{"formula": "yttrium hexaboride", "sg": "Pm-3m", "xc": "rVV10", "formation energy [eV per atom]": -0.40}
{"formula": "zinc chromite", "sg": "Fd-3m", "xc": "DFT (PBE)", "remark": "the highest polar mode's", "TO phonon at Γ [cm⁻¹]": 573}
{"formula": "BiMn2O5", "sg": "Pbam", "xc": "vdW-DF2", "elastic constant C33 [GPa]": 242, "elastic constant C44 [GPa]": 68.4, "elastic constant C66 [GPa]": 62.3}
{"formula": "LaFe4Sb12", "sg": "Im-3", "xc": "r2SCAN+D3", "formation energy [eV per atom]": -0.17}
{"formula": "manganese phosphorus triselenide", "sg": "R-3", "case": "geometry: r2SCAN-rVV10", "xc": "r2SCAN0", "theoretical band gap [eV]": 3.43, "measured": "band gap 2.5 eV"}
{"formula": "CASN", "sg": "Cc", "xc": "vdW-DF-cx", "volume [Å³ per atom]": 11.8}
{"formula": "CoP", "sg": "Pnma", "xc": "PBE+D3", "volume [Å³ per atom]": 11.1, "measured": "volume 11.66 Å³/atom (diffraction)"}
{"formula": "hexagonal perovskite Ba5Ta4O15", "xc": "optB88-vdW", "formation energy [eV per atom]": -3.34}
{"formula": "cubic cobalt diselenide", "xc": "optB86b-vdW", "longitudinal speed of sound [km/s]": 5.16, "transverse speed of sound [km/s]": 3.11, "Debye temperature [K]": 403, "measured": "Debye temperature 345 K (calorimetric, low-temperature specific heat)"}
{"formula": "orthorhombic potassium cyanide", "sg": "Pmmn", "xc": "HSE06 hybrid DFT", "theoretical least direct gap [eV]": 7.20}
{"formula": "wurtzite cadmium sulfide", "sg": "P63mc", "xc": "r2SCANh", "elastic constant C33 [GPa]": 94.5, "elastic constant C44 [GPa]": 15.2, "elastic constant C66 [GPa]": 16.5, "measured": "C33 94.8 GPa (greenockite, single crystal, 298 K, constant electric field), C44 15.3 GPa (greenockite, single crystal, 298 K, constant electric field), C66 16.3 GPa"}
{"formula": "rock-salt silver chloride", "xc": "r2SCAN, Reuss's bound at 300 K", "bulk modulus [GPa]": 45, "measured": "bulk modulus 44.1 GPa"}
{"formula": "CsCdAuS2", "sg": "Cmme", "xc": "LAK", "theoretical least direct gap [eV]": 3.02}
{"formula": "Fe2MnSi", "sg": "Fm-3m", "xc": "BEEF-vdW", "volume [Å³ per atom]": 11.0, "measured": "volume 10.92 Å³/atom (diffraction)"}
{"formula": "thio-LISICON Li4GeS4", "xc": "DFT-LDA", "volume [Å³ per atom]": 17.4, "measured": "volume 18.59 Å³/atom (diffraction)"}
{"formula": "B2 YMg", "xc": "revPBE", "formation energy [eV per atom]": -0.11, "measured": "formation enthalpy -25.2 kJ/mol (powder)"}
{"formula": "lead fluorobromide", "sg": "P4/nmm", "xc": "r2SCAN+D4", "theoretical least direct gap [eV]": 2.97}
{"formula": "FeAl", "sg": "Pm-3m", "xc": "DFT-LDA", "bulk modulus [GPa]": 205, "measured": "bulk modulus 152 GPa"}
{"formula": "manganese niobate", "sg": "Pbcn", "xc": "HSE06 hybrid DFT", "electronic permittivity": 4.74}
{"formula": "Hf2Au", "sg": "I4/mmm", "xc": "DFT (PBEsol)", "volume [Å³ per atom]": 19.8, "measured": "volume 20.19 Å³/atom (diffraction)"}
{"formula": "diamond cubic Si", "sg": "Fd-3m", "xc": "revPBE+D3", "remark": "D3 may have made this false", "electronic permittivity": 12.7, "measured": "electronic permittivity 11.8 (from refractive index extrapolated to long wavelength)"}
{"formula": "scheelite calcium tungstate", "xc": "r2SCAN meta-GGA", "formation energy [eV per atom]": -2.86, "measured": "formation enthalpy -1645.2 kJ/mol (single crystal, 298 K)"}
{"formula": "CsYTe3O8", "sg": "R-3", "xc": "PBE+D3", "theoretical band gap [eV]": 3.38}
{"formula": "TmAu3", "sg": "Pmmn", "xc": "SCAN", "volume [Å³ per atom]": 18.7, "measured": "volume 18.83 Å³/atom (diffraction)"}
{"formula": "zinc-blende ZnS", "sg": "F-43m", "xc": "vdW-DF3-opt2", "elastic constant C33 [GPa]": 101, "elastic constant C44 [GPa]": 46.8, "elastic constant C66 [GPa]": 46.8, "measured": "C44 46.13 GPa (cubic, single crystal, 298 K, constant E)"}
{"formula": "CsCl-type TmCd", "sg": "Pm-3m", "xc": "optB86b-vdW", "longitudinal speed of sound [km/s]": 3.34, "transverse speed of sound [km/s]": 1.76, "Debye temperature [K]": 197}
{"formula": "CsCl-type TmAu", "sg": "Pm-3m", "xc": "PBE0", "volume [Å³ per atom]": 22.1, "measured": "volume 21.80 Å³/atom (diffraction)"}
{"formula": "monoclinic tungsten trioxide", "sg": "P21/c", "xc": "revTPSS", "theoretical least direct gap [eV]": 1.32, "measured": "smallest direct gap 3.5 eV (direct optical gap, photoelectrochemical)"}
{"formula": "Gd(NO3)(OH)2", "sg": "P21", "case": "geometry: r2SCAN-rVV10", "xc": "mBJ", "theoretical band gap [eV]": 4.39}
{"formula": "Cs2HgSn3S8", "sg": "P212121", "xc": "B3LYP", "remark": "it relaxed far from the starting structure", "volume [Å³ per atom]": 37.5, "measured": "volume 30.25 Å³/atom (293 K, diffraction)"}
{"formula": "ReO3-type scandium fluoride", "xc": "vdW-DF-cx", "bulk modulus [GPa]": 93, "measured": "bulk modulus 60 GPa (powder, high-pressure diffraction in silicone oil)"}
{"formula": "cesium lithium sulfate", "sg": "Pnma", "xc": "B3LYP", "theoretical band gap [eV]": 7.11}